DFT results

According to Tersoff (force field), Si (Ia-3) has a B0 of 96 GPa. As measured, it has a bulk modulus of 117 GPa (Si-III (bc8), pressure derivative fixed at 5, compression).
At the EAM (force field) level, full-Heusler Co2FeAl shows a B0 of 173 GPa.
At the MACE-MPA-0 (machine-learned potential) level, tetragonal V3PdCd8 (P4/mmm, no. 123) (remark: not the ground state) shows a B0 of 70 GPa.
At the MACE-MPA-0 (machine-learned potential) level, orthorhombic AgCu5Al6 (Pmmm, no. 47) shows a B0 of 107 GPa.
At the PET-OMat-S (machine-learned potential) level, Ti2CSi (R-3m) shows a B0 of 158 GPa.
According to r2SCAN, trigonal RhAl (rhodium aluminide) (P3m1, no. 156) has a B0 of 159 GPa.
At the PBEsol level, rhombohedral CdZnS2 (R3m, no. 160) shows a B0 of 68 GPa.
According to PBEsol, B1 indium antimonide has a B0 of 57 GPa. In experiments on InSb (zincblende, F-43m), the bulk modulus is 45.6 GPa (ultrasonic).
According to MACE-MPA-0 (machine-learned potential), orthorhombic WHfIr2O8 (Pmmm, no. 47) has a B0 of 222 GPa.
According to SevenNet-l3i5 (machine-learned potential), tetragonal Hf2CN (P4/mmm, no. 123) (lattice parameters set to Ti2CN values) has a B0 of 546 GPa.
According to SevenNet-0+D3(BJ) (machine-learned potential), cubic perovskite yttrium orthoaluminate (Pm-3m, no. 221) has a B0 of 204 GPa. In the lab, YAlO3 (Pnma) shows a bulk modulus of 192 GPa (isothermal equation of state from diffraction to 8.8 GPa).
According to PET-OMAD-S (machine-learned potential), orthorhombic CaZn2NSb (Pmmm, no. 47) has a B0 of 74 GPa.